First-principles data

Formula & Symmetry & System & experimental value & Theory & Remark & V/N [Å3/atom] \\
\hline
SrCuZnGa & R3m, #160 & - & - & r2SCAN meta-GGA & - & 21.9 \\
CaPd2GeAs & Fmm2 & - & - & r2SCAN meta-GGA & - & 18.8 \\
Tl2ZrF6 & P-3m1 & +1% biaxial strain in the (0001) plane & - & DFT (PBEsol) & - & 17.4 \\
CoMg & Pm$\bar{3}$m, #221 & - & CoMg (Fd-3m): volume = 15.57 Å³/atom (diffraction) & DFT-LDA & - & 12.9 \\
SnPbGe2Te6 & P312 & -1% biaxial strain in the (0001) plane & - & r2SCAN+rVV10 & - & 32.8 \\
NiWO4 & P2/c & +1.5% biaxial strain in the (100) plane & unstrained NiWO4 (P2/c): volume = 10.65 Å³/atom (diffraction) & SevenNet-l3i5 (machine-learned potential) & not the ground state & 11.4 \\
ZrAs$_2$O$_6$F$_2$ & P$\bar{3}$m1, #164 & under 4 GPa & - & rVV10 & - & 12.7 \\
NbCo$_2$Ga & I4/mmm, #139 & - & NbCo2Ga (Fm-3m): volume = 13.17 Å³/atom (diffraction) & HSE06 hybrid DFT & - & 13.2 \\
RbLuIn$_2$I$_6$ & R3, #146 & - & - & DFT (PBEsol) & - & 45.0 \\
CsK2As & Fm-3m & - & - & PET-OMAD-S (machine-learned potential) & - & 34.4 \\
cubic Laves phase NbCo$_2$ & - & +2% biaxial strain parallel to (001) & unstrained NbCo2 (Fd-3m): volume = 12.95 Å³/atom (diffraction) & DFT (PBEsol) & - & 12.5 \\
Pd5Zn & Cmmm & - & - & optB86b-vdW & - & 14.6 \\
LaAu$_2$Pb$_2$ & I4/mmm, #139 & - & - & MS0 & - & 26.2 \\
MnAlF5 & Immm & - & MnAlF5 (Cmcm): volume = 12.03 Å³/atom (diffraction) & MACE-MPA-0 (machine-learned potential) & - & 12.8 \\
Na$_2$PdC$_2$ & P$\bar{3}$m1, #164 & under uniaxial strain of -1.2% in the [0001] direction & - & DFT (PBEsol) & - & 17.8 \\
ZrPd$_3$Au$_2$ & Cmmm, #65 & -1% biaxial strain parallel to (001) & - & HSE06 hybrid DFT & - & 16.4 \\